First-principles data

Pd3Ag in I4/mmm | r2SCAN | ε″ (interband, 0.5 eV) 94 | ε″ (interband, 0.75 eV) 71 | ε″ (interband, 1 eV) 45 | ε″ (interband, 1.25 eV) 37 | ε″ (interband, 1.5 eV) 27 | ε″ (interband, 2 eV) 18
γ''-NbNi3 in I4/mmm | r2SCAN | formation energy -0.27 eV atom⁻¹; vs observed: NbNi3 (Pmmn): formation enthalpy = -130 kJ/mol (give or take 0.049, by calorimetry)
KAlVCl6 in P-31c | HSE06 | computed Eg (direct) 4.32 eV
BaSrCaSeO6 in F-43m | r2SCAN | energy above the convex hull 10 meV per atom | cohesive energy (E_coh) 4.92 eV atom⁻¹ | mass density 5.48 g/cc